MoHfTi2Si4 (space group Pmm2) (at p = 6 GPa) was studied in PBE, where its average volume per atom equals 15 A^3/atom. Within SevenNet-l3i5 (machine-learned potential), Ni5PtCo2 (space group P4/mmm) is found to have an average volume per atom of 11 A^3/atom. Within rigid-ion Morse (force field), orthorhombic perovskite magnesium metagermanate ((001) plane strained biaxially by -0.5%) is found to have an average volume per atom of 9 A^3/atom. In the lab, unstrained MgGeO3 (C2/c) shows a volume of 10.88 Å³/atom (293 K, diffraction). Within rigid-ion Morse (force field), Ti2ZrO6 (space group C2) ((100) plane strained biaxially by +0.75%) (remark: doubtful) is found to have an average volume per atom of 22 A^3/atom.